DFT results

* InBNAs [R3m]: MACE-MPA-0 (machine-learned potential) (remark: without LO-TO splitting) highest Γ-point phonon frequency 559 cm-1
* ordered PbZr<sub>0.5</sub>Ti<sub>0.5</sub>O<sub>3</sub> [No. 123]: HSE calculated energy band gap 2.83 eV
* ordered GeS<sub>0.5</sub>Se<sub>0.5</sub> [No. 14]: rVV10 electron effective mass 0.31 m_e
* FeHg<sub>13</sub> [No. 12]: GGA-PBE net spin moment 0.18 μB/atom
* GaLaO<sub>4</sub>Sr [No. 107], +2% uniaxial strain along [110], other dimensions held: GGA-PBEsol (remark: without LO-TO splitting) highest Γ-point phonon frequency 622 cm-1 [measured: unstrained GaLaO4Sr (alloy, I4/mmm): highest zone-centre phonon 663.2 cm⁻¹ (300 K, infrared reflectance fit)]
* ordered Ga<sub>0.25</sub>Al<sub>0.75</sub>N [No. 215]: GGA-PBEsol lowest Γ-point phonon frequency excluding acoustic modes (imaginary reported as negative) 242.7 cm-1, relative permittivity ε<sub>r</sub> (electronic contribution, averaged over directions) 4.904, orientationally averaged refractive index in the long-wavelength limit 2.215, signed birefringence (n<sub>ε</sub> − n<sub>ω</sub>) 0.000
* C<sub>2</sub>CuZn<sub>7</sub> [No. 123]: LDA E<sub>f</sub> 0.61 eV/atom
* CoCuS<sub>2</sub> [No. 166]: MACE-MPA-0 (machine-learned potential) E<sub>f</sub> -0.29 eV/atom
* SeSnTe [No. 156], on the lattice of ZrSeTe: PBE+D3(BJ) bulk modulus K 41 GPa
* ScAu2 [P6/mmm], at 3 GPa: vdW-DF-cx (remark: without LO-TO splitting) highest Γ-point phonon frequency 176 cm-1
* F<sub>5</sub>Na<sub>2</sub>OV [No. 144]: PBE+U E<sub>f</sub> -2.90 eV/atom
* ordered HfGe<sub>0.75</sub>Sn<sub>0.25</sub> [No. 160]: GGA-PBE calculated energy band gap 0.00 eV
* cubic CoLaO<sub>3</sub> [No. 221]: GGA-PBE near-Fermi-level density of states (DOS, window half-width ≈ 0.2 eV) 0.782 states/eV per atom, spin polarisation near the Fermi level -78.14 %
* C<sub>5</sub>NbTa<sub>2</sub>Ti<sub>2</sub> [No. 44]: GGA-PBE near-Fermi-level density of states (DOS, window half-width ≈ 0.2 eV) 0.331 states/eV per atom
* α-Bi2O3 [P21/c], +3% biaxial strain in the (010) plane: GGA-PBEsol mean atomic volume 16.7 A^3/atom [measured: unstrained Bi2O3 (P21/c): volume 16.47 Å³/atom (diffraction)]
* CoRuTa<sub>2</sub>Zr [No. 123]: GGA-PBE lattice constant a 3.189 angstrom, lattice parameter c 16.32 angstrom
* Au<sub>4</sub>P<sub>2</sub>Sr [No. 166]: LAK mean atomic volume 21.5 A^3/atom
* ZrTi7N4 [Amm2], -2% uniaxial strain along [001]: GGA-PBE mean atomic volume 12.7 A^3/atom
* HfO<sub>4</sub>W [No. 7], +2% uniaxial strain along [001]: GGA-PBEsol mean atomic volume 10.9 A^3/atom
* ordered W<sub>0.25</sub>Mo<sub>0.75</sub>N [No. 187], -3% uniaxial strain along [0001]: MACE-MPA-0 (machine-learned potential) mean atomic volume 9.8 A^3/atom
* ordered Y<sub>3</sub>In<sub>0.5</sub>Al<sub>0.5</sub>N<sub>4</sub> [No. 12], +0.75% uniaxial strain along [100]: PET-OMAD-S (machine-learned potential) (remark: without LO-TO splitting) highest Γ-point phonon frequency 599 cm-1
* Hg<sub>6</sub>SeTe<sub>6</sub>Zn [No. 160], -1% uniaxial strain along [0001]: optB88-vdW mean atomic volume 34.6 A^3/atom
* Co<sub>5</sub>Fe [No. 10], +2.4% shear strain between [010] and [001]: EAM (force field) strain-induced change in total energy 0.791 meV per atom, shearing stress (τ) 1.107 GPa
* CsKO [No. 216]: GGA-PBE lowest Γ-point phonon frequency excluding acoustic modes (imaginary reported as negative) 112.9 cm-1
* ordered GaSe<sub>0.5</sub>S<sub>0.5</sub>, two-dimensional structure, +2% biaxial strain in its plane: revPBE (remark: doubtful) ionization energy 6.12 eV
* FeB-type SiTi, +1.2% shear strain between [100] and [010]: MACE-MPA-0 (machine-learned potential) strain-induced change in total energy 0.902 meV per atom, shearing stress (τ) 1.638 GPa
* As2Se3 [C2/m]: MACE-MPA-0+D3(BJ) (machine-learned potential) mean atomic volume 24.3 A^3/atom [measured: volume 23.13 Å³/atom (diffraction)]
* Ru2B3 [P63/mmc], +1% biaxial strain in the (10-10) plane: r²SCAN mean atomic volume 9.5 A^3/atom [measured: unstrained Ru2B3 (P63/mmc): volume 9.36 Å³/atom (diffraction)]
* cubic perovskite CsF<sub>3</sub>Mn: GGA-PBEsol (remark: not the ground state) mean atomic volume 15.9 A^3/atom
* Cu [Fm-3m]: GGA-PBEsol mean atomic volume 11.3 A^3/atom [measured: volume 11.60 Å³/atom (diffraction)]
* CoNi<sub>2</sub>Si<sub>6</sub> [No. 71], +0.75% biaxial strain in the (001) plane: GGA-PBEsol longest center-to-vertex distance in the Ni coordination polyhedron 2.332 angstrom, out-of-plane strain ε<sub>⊥</sub> for the (001) orientation -0.512 %
* beta-tridymite O<sub>2</sub>Si, -2.4% uniaxial strain along [11-20]: GGA-PBEsol mean atomic volume 17.2 A^3/atom [measured: unstrained O2Si (P63/mmc): volume 15.23 Å³/atom (diffraction)]